Task: estimate the MACE-MPA-0 (machine-learned potential) result for Sc6SnPbS in P3m1, trigonal.
Answer: bulk modulus 66 GPa

Q: What does PBEsol give for Cs2KInBr4 in I4/mmm?
A: The bulk modulus is 15 GPa.

Q: What does PBEsol give for SnGe2Si3N8 in Cc, monoclinic?
A: The bulk modulus is 184 GPa.

Task: estimate the PBEsol result for Sc4Ni5Zn in P4/mmm.
Answer: bulk modulus 125 GPa

Task: estimate the SevenNet-0 (machine-learned potential) result for SrPd2In in R-3m, rhombohedral.
Answer: bulk modulus 59 GPa

Q: What does rigid-ion Morse (force field) give for LiNbO3-type magnesium titanate in R3c, rhombohedral?
A: The bulk modulus is 195 GPa.
Experimentally, MgTiO3 (R-3) has a bulk modulus of 161 GPa (single crystal, high-pressure single-crystal X-ray diffraction).

Q: What does PBEsol give for Y2Sc8AlGaN12 in Cm, monoclinic (remark: doubtful: it relaxed to a cell whose proportions differ from the given one's by over 8%)?
A: The bulk modulus is 206 GPa.

Task: estimate the EAM (force field) result for Ti3Co2Cu in P4/mmm, tetragonal.
Answer: bulk modulus 123 GPa

Q: What does rVV10 give for InGaS2Se in Cmc21, orthorhombic?
A: The bulk modulus is 38 GPa.

Task: estimate the HSE06 result for Ti8Al2C3N3 in P-3m1, trigonal.
Answer: bulk modulus 203 GPa

Q: What does PBEsol give for Cu2SbTe3 in Cc, monoclinic?
A: The bulk modulus is 39 GPa.

Q: What does r2SCAN give for Fe2NiGa in P4/mmm, tetragonal?
A: The bulk modulus is 162 GPa.